Calculated properties

formula	space group	case	functional	remark	mean atomic volume [Å3/atom]	experimental value
ordered Ta₀.₅Nb₀.₅O₂	Pmmm, #47	at 9 GPa	MACE-MPA-0 (machine-learned potential)	-	11.7	-
TaPt4S10	C2/m	-1% biaxial strain in the (100) plane	PBE+D3(BJ)	-	18.0	-
NbCo2Ru	P4/mmm	-	r2SCAN	-	12.7	-
PbC₃	P4̄m2, #115	-	TPSS	-	12.1	-
PtCu₄Co₃	P3m1, #156	+1.6% biaxial strain in the (0001) plane	MACE-MPA-0 (machine-learned potential)	-	12.6	-
Mg₂Co	P3̄m1, #164	-	EAM (force field)	-	18.3	-
Sr₆CN₂Se	P4/mmm, #123	-	PBE	-	25.8	-
InSc₂YN₄	R3̄m, #166	-1.2% uniaxial strain along [0001]	PBEsol	-	12.2	-
WNb₃O₈	P2/m, #10	-	r2SCAN	-	11.6	-
MgTe	F-43m	-	PBEsol	-	33.4	MgTe (P63mc): volume 32.42 Å³/atom (diffraction)
W3MoO12	P4/mmm	-	PBE	-	13.9	-
Sn₂Cu₃Sb₂	Cm, #8	-	PBEsol	-	19.7	-
B2 CsCl	-	+1.5% biaxial strain in the (001) plane	LDA	-	31.7	unstrained CsCl (Pm-3m): volume 34.84 Å³/atom (diffraction)
GeSi5	Pmma	at 4.5 GPa	PBE	-	20.0	-
ordered Sn₀.₂₅Si₀.₇₅	P3m1, #156	-	GFN1-xTB (tight binding)	-	24.4	-
AlTi₂Hf₂N₃	P3̄m1, #164	+0.75% biaxial strain in the (0001) plane	PBEsol	-	12.4	-
SnGe	F-43m	-3% biaxial strain in the (001) plane	RPBE	-	30.0	-
ordered Mg₀.₅Cd₀.₅Te	I4̄2d, #122	-	PBEsol	-	33.7	-
SnZrGeSi₃N₈	R3m, #160	-	PET-OMAD-S (machine-learned potential)	-	10.3	-
TiHfPb₂O₆	Pmm2, #25	-	PBEsol	-	13.3	-
NiAs-type CoAs	-	-	LDA	-	13.0	CoAs (Cmcm): volume 13.43 Å³/atom (diffraction)
CuAu-ordered Ga₀.₅Al₀.₅As	-	-	PET-OMat-S (machine-learned potential)	-	23.7	-
delafossite CuPrO₂	-	-	PET-OMat-S (machine-learned potential)	-	17.8	volume 17.34 Å³/atom (diffraction)
ordered CoGe₁.₇₅Si₀.₂₅	C2, #5	-	PET-OMat-S (machine-learned potential)	-	14.4	-
10H-ZnS	-	+1.5% biaxial strain in the (10-10) plane	Stillinger-Weber (force field)	-	20.0	unstrained ZnS (10-layer polytype, P63mc): volume 19.76 Å³/atom (diffraction)
brookite TiO₂	Pbca, #61	-1.5% biaxial strain in the (100) plane	PBE	-	10.8	unstrained TiO2 (Pbca): volume 10.72 Å³/atom (diffraction)
WTeO₆	P4cc, #103	-	PBEsol	-	13.2	-
NbBiBa₂O₆	Amm2, #38	at 5 GPa	r2SCAN	doubtful: the k-mesh, or the interpolation on it, may be too coarse	15.9	-
CaFe2O4-type Co₂CaO₄	-	+0.5% uniaxial strain along [100]	PET-OMat-S (machine-learned potential)	-	9.6	-
InSbSe₃	R3m, #160	at 2 GPa	PET-OMAD-S (machine-learned potential)	-	23.5	-
GeSi₆	R3m, #160	+2% biaxial strain in the (0001) plane	GFN1-xTB (tight binding)	-	22.9	-
Cu	-	+2% uniaxial strain along [111]	PW91	-	11.9	unstrained Cu (Fm-3m): volume 11.81 Å³/atom (diffraction)